DFT results

* Li5Te2I [P3m1]: HSEsol calculated direct gap Eg^dir 3.78 eV, density 3.47 g/cm3, formation energy with respect to competing phases 24 meV/atom
* C2H5OCl [P21]: r²SCAN+D4 volume 11 A^3/atom
* nickel orthotitanate [I4/mmm]: r²SCAN+U largest site-resolved magnetic moment 1.64 μ_B, magnetisation μ0M 0.00 T, energy change from FM to the most stable non-FM ordering -107 meV per magnetic atom
* MnIrP [P4/nmm]: r²SCAN+rVV10 largest site-resolved magnetic moment 3.56 μ_B, magnetisation μ0M 0.00 T, modulus of the electron spin polarization P(EF) 0.0 %, energy change from FM to the most stable non-FM ordering -8 meV per magnetic atom
* LTO La2NiO4: PBEsol+DMFT at 600 K, paramagnetic max. local √⟨m_z²⟩ (DMFT) 1.89 μ_B, DMFT long-time local moment along one axis in the paramagnetic state, maximum over sites 1.8 μ_B, DMFT band gap in the paramagnetic phase 1.8 eV; vs measured: optical gap 4.0 eV (for charge-transfer excitations, at an unstated temperature)
* Pt4Si3P2S3 [R3]: r2SCAN meta-GGA r2SCAN high-frequency relative permittivity 14.59
* BaYCu2Ge2 [P-3m1]: r2SCAN meta-GGA net magnetization 0.0 μB per atom
* U2Se4S [P42/nmc]: r2SCAN meta-GGA (remark: the magnetic order is undecided) net magnetization 0.0 μB per atom